Formula & Space group & Method & Remark & Mean atomic volume [Å³/atom] & measured \\
\hline
HfPt2O6 & P-31m & SevenNet-0 (machine-learned potential) & - & 11.7 & - \\
orthorhombic Cs2MgZnAg2S4 & C222, #21 & r2SCAN & - & 27.0 & - \\
hexagonal Sc3Pt2Cu3 & P-62m, #189 & PBEsol & - & 16.7 & - \\
alpha-PbO2-type tin dioxide & - & r2SCAN & - & 11.9 & SnO2 (P42/mnm): volume = 11.91 Å³/atom (diffraction) \\
monoclinic Pd3Te4 & C2/m, #12 & rVV10 & - & 24.8 & - \\
monoclinic La2Si2O7 (lanthanum disilicate) & C2/m, #12 & HSE06 & - & 14.7 & La2Si2O7 (P-1): volume = 13.17 Å³/atom (diffraction) \\
orthorhombic PdPt5Ge3 & Amm2, #38 & PBEsol & - & 15.2 & - \\
monoclinic LaY2Lu3N6 & C2/m, #12 & PBEsol & - & 14.3 & - \\
monoclinic Si2Se & P2_1/m, #11 & LDA & - & 21.8 & - \\
cubic In4BiSb3 & P-43m, #215 & r2SCAN & - & 36.1 & - \\
triclinic Hf3ZrSe8 & P1, #1 & PBEsol & - & 22.2 & - \\
HPbOI & C2/m & LDA & - & 20.3 & HPbOI (Pnma): volume = 21.56 Å³/atom (diffraction) \\
tetragonal LaTiSb2 & P4/nmm, #129 & r²SCAN+SOC & - & 26.7 & - \\
monoclinic Sn3Ge4 & C2/m, #12 & r2SCAN & - & 27.9 & - \\
monoclinic SnPbSeTe & C2, #5 & PET-OMat-S (machine-learned potential) & - & 32.3 & - \\
monoclinic GaNbO4 (gallium niobate) & C2/m, #12 & PBEsol & - & 12.4 & GaNbO4 (C2): volume = 12.59 Å³/atom (diffraction) \\
orthorhombic Ni3Al (trinickel aluminide) & Pmmn, #59 & r²SCAN+rVV10 & - & 10.9 & - \\
Ta2MoPt5 & Cmmm & HSE06 & - & 15.5 & - \\
ZnCdHgO3 & C2/m & PBEsol & - & 13.2 & - \\
tetragonal Mg5Pd4Sn & P4/mmm, #123 & PBEsol & - & 17.1 & - \\
orthorhombic W5Al6 & Cmmm, #65 & r2SCAN & - & 15.1 & - \\
ZrFeH & Pmma & HSE06 & doubtful: the cells may be in different spin or electronic states, so their differences needn't come from the stated change & 12.3 & - \\
monoclinic SnPbGe10S2Se10 & Cm, #8 & r2SCAN & - & 24.2 & - \\
tetragonal CoPtAl2 & P4/mmm, #123 & r2SCAN & - & 12.9 & - \\
ReW2Ni12 & I4/m & MACE-MPA-0 (machine-learned potential) & - & 11.7 & - \\
cubic Mg4Rh8Al3Si & Pm-3m, #221 & r2SCAN & - & 13.6 & - \\
tetragonal ZnAlInSiN4 & I-4, #82 & SG4 & - & 11.4 & - \\
monoclinic Ru4NiAl4Ge & Cm, #8 & HSE06 & - & 12.9 & - \\
orthorhombic La4RuZn3 & Fmmm, #69 & PBEsol & - & 24.1 & - \\
rhombohedral ScV3O6 & R3, #146 & PET-OMat-S (machine-learned potential) & - & 11.0 & - \\
orthorhombic SrThBr6 & Pmma, #51 & r²SCAN+D3(BJ) & - & 30.0 & - \\
Sn2Ge3S2Se3 & Cm & PBEsol & - & 22.5 & - \\